Simulation summary

We ran HISS on antifluorite Mg2Ge(110) surface [Fm-3m, no. 225] (9.0 Å slab) and found that its computed lowest direct band-gap energy E_dir is 0.959 eV. Experimentally, bulk Mg2Ge (Fm-3m) has a smallest direct gap of 1.64 eV. We ran r2SCAN+D3(BJ) on a 2D sheet of ZrBrCl [R3m, no. 160] (layer number N = 1) and found that its computed lowest direct band-gap energy E_dir is 1.730 eV. When LaNbO4 (lanthanum niobium oxide) [Cmc2_1, no. 36] is calculated with DFT-HSE06, the computed lowest direct band-gap energy E_dir is 4.793 eV. When LaNbO4 (C2/c) is measured, the optical gap is 4.35 eV (from a fit that allows for excitons, at an unstated temperature, by diffuse reflectance, on a powder). We ran HISS on K2SnBr4 (potassium tin bromide) [C2/m, no. 12] and found that its computed lowest direct band-gap energy E_dir is 3.547 eV. When the (11-20) surface of CdInSbSe [R3m] (6.7 Å film) is calculated with HSEsol, the computed lowest direct band-gap energy E_dir is 1.645 eV. When SnGeTe2 [R3m, no. 160] is calculated with DFT-HSE06, the computed lowest direct band-gap energy E_dir is 1.339 eV. We ran HISS on the (100) face of Ba2ThS6 (barium thorium sulfide) [P4_2/nmc, no. 137] (5.5 Å slab) and found that its computed lowest direct band-gap energy E_dir is 3.508 eV. Measurements on bulk Ba2ThS6 (P42/nmc) find a band gap of 2.46 eV (optical measurement). We ran DFT-HSE06 on Pb3SSeTe(100) surface [C2/m, no. 12] (13.0 Å slab) and found that its computed lowest direct band-gap energy E_dir is 1.248 eV. When cotunnite HfO2(010) surface [Pnma, no. 62] (9.9 Å slab) is calculated with DFT-r2SCAN, the computed lowest direct band-gap energy E_dir is 4.433 eV. In experiments on bulk HfO2 (phase not stated), the smallest direct gap is 5.9 eV. When rocksalt PbPo(001) surface (13.1 Å slab) is calculated with TASK, the computed lowest direct band-gap energy E_dir is 1.618 eV. We ran DFT (LDA) on a sheet of C3N2H4I [C2/m] (2 layers) and found that its computed lowest direct band-gap energy E_dir is 2.546 eV. We ran HISS on a 2D sheet of HfZrS2Se2 [P2_1/m, no. 11] (N = 2 layers) and found that its computed lowest direct band-gap energy E_dir is 1.836 eV. When chalcopyrite-ordered Ga2AsSb(110) surface (4.2 Å slab) is calculated with DFT-HSE06, the computed lowest direct band-gap energy E_dir is 2.150 eV. When bulk GaAs0.5Sb0.5 (alloy, F-43m) is measured, the band gap is 0.81 eV. When a 2D sheet of Bi3InSb2Te9 [Cm, no. 8] (layer number N = 1) is calculated with r2SCAN+D3(BJ)+SOC, the computed lowest direct band-gap energy E_dir is 0.649 eV. When the (11-20) surface of In5N3As2 [R-3m] (3.5 Å film) is calculated with DFT-PBEsol, the computed lowest direct band-gap energy E_dir is 0.512 eV. When the (001) face of CaO2 (calcium oxide) [Immm, no. 71] (6.8 Å slab) is calculated with HSEsol, the computed lowest direct band-gap energy E_dir is 3.997 eV. When RbCl2F(010) surface [Cm, no. 8] (4.6 Å slab) is calculated with DFT-HSE06, the computed lowest direct band-gap energy E_dir is 4.820 eV. When the (10-10) surface of InAl2P2As [P63mc] (6.9 Å film) is calculated with HISS, the computed lowest direct band-gap energy E_dir is 2.161 eV. We ran HISS on Lu2Si2O7(010) surface [P2_1/c, no. 14] (10.6 Å slab) and found that its computed lowest direct band-gap energy E_dir is 6.527 eV. In the lab, bulk Lu2Si2O7 (C2/m) shows an optical gap of 7.15 eV (10 K, exciton peak in synchrotron VUV luminescence excitation). We ran DFT-HSE06 on the (010) face of Tl2HfSe3 (thallium hafnium selenide) [P2_1/m, no. 11] (4.0 Å slab) and found that its computed lowest direct band-gap energy E_dir is 2.816 eV. We ran HISS on Cs2PbSbH(010) surface [P2_1/m, no. 11] (7.0 Å slab) and found that its computed lowest direct band-gap energy E_dir is 1.466 eV. When the (110) surface of Ga2GeS [I-42d] (11.9 Å film) is calculated with OFR2, the computed lowest direct band-gap energy E_dir is 1.015 eV. When a (001) film of KNaZnSe2 (about 8 Å thick (on the ordered crystal's own axes), with O for the outermost Se) is calculated with DFT-PBEsol, the computed lowest direct band-gap energy E_dir is 1.817 eV. When RbH2OF [Pnma, no. 62] is calculated with DFT-HSE06, the computed lowest direct band-gap energy E_dir is 7.353 eV.